Simulation summary

rev-vdW-DF2+SOC gives GdInCl$_{6}$ in C2/c a largest spin moment on one atom of 6.725 μB and a largest orbital moment on one atom, in size of 0.027 μB.
DFT-HSE06 gives FePO in P2$_{1}$/c a largest spin moment on one atom of 1.169 μB.
LDA+U predicts that TiMnO$_{3}$-II (7.5 GPa) has a largest spin moment on one atom of 4.535 μB. As measured, TiMnO3 (R3c) at ambient pressure has an ordered moment of 3.9 μB (for Mn, at 2 K, by neutron diffraction).
Hartree-Fock gives NiGeO$_{3}$ in R$\bar{3}$ (R$\bar{3}$-type order, 25% pairs of dissimilar atoms) a largest spin moment on one atom of 1.898 μB.
DFT-HSE06 predicts that VMn$_{2}$GaO$_{6}$ in R3 has a largest spin moment on one atom of 4.262 μB.
LDA+U gives H$_{4}$CuO$_{2}$F$_{2}$ in C2/m a largest spin moment on one atom of 0.766 μB. In experiments on H4CuO2F2 (C2/m), the ordered moment is 0.8 μB (for Cu, neutron diffraction).
WC predicts that CsScMnI$_{6}$ in P312 ((0001) plane strained biaxially by -3%) has a largest spin moment on one atom of 4.365 μB.
LDA+U gives CsCrAs$_{2}$S$_{7}$ in C2 (constrained to the CsCrP$_{2}$S$_{7}$ lattice) a largest spin moment on one atom of 3.094 μB.